WC gives HfW4NbC6 [P3m1] a cell volume per atom of 11 Å^3/atom.
PBEsol predicts that Cr6BSnSi [P-6] has a cell volume per atom of 12 Å^3/atom.
PBE gives tetragonal Na₂Li₃F₅ [I4/mmm] (+1.5% (001) biaxial strain) a cell volume per atom of 11 Å^3/atom.
PBEsol gives anti-ThCr2Si2-type Er₂BiO₂ [I4/mmm] (P = 8 GPa) a cell volume per atom of 18 Å^3/atom.
GFN1-xTB (tight binding) gives In4Ga3P7 [R3m] a cell volume per atom of 24 Å^3/atom.
r2SCAN gives orthorhombic In₇AlAs₈ [Pmm2] a cell volume per atom of 28 Å^3/atom.
PBEsol predicts that BeCdNCl [P3m1] (at 20 GPa) has a cell volume per atom of 14 Å^3/atom.
PET-OMat-S (machine-learned potential) gives monoclinic MnZnS₂ [Cm] a cell volume per atom of 21 Å^3/atom.
MACE-MPA-0 (machine-learned potential) predicts that CoNiSi2 [Pmc21] (at 3 GPa) has a cell volume per atom of 12 Å^3/atom.
optB88-vdW predicts that cubic yttrium hexaboride (YB₆) [Pm3̄m] has a cell volume per atom of 10 Å^3/atom.
GFN1-xTB (tight binding) predicts that In7P6As [Cm] has a cell volume per atom of 27 Å^3/atom.
LDA predicts that tetragonal cesium superoxide [I4/mmm] (P = 2 GPa) has a cell volume per atom of 19 Å^3/atom. In the lab, CsO2 (I4/mmm) at ambient pressure shows a volume of 24.55 Å³/atom (diffraction).
PBE gives B3 zinc oxide a cell volume per atom of 12 Å^3/atom. Measurements on ZnO (P63mc) find a volume of 11.90 Å³/atom (298 K, diffraction).
revTPSS gives tetragonal lutetium niobate (LuNbO₄) [P4̄m2] a cell volume per atom of 11 Å^3/atom.
SevenNet-l3i5 (machine-learned potential) gives Pb3ZrTi2O9 [P4mm] (remark: doubtful: it relaxed to a cell whose proportions differ from the given one's by over 8%) a cell volume per atom of 15 Å^3/atom.
MACE-MPA-0 (machine-learned potential) predicts that monoclinic Ta₆O [C2/m] has a cell volume per atom of 17 Å^3/atom.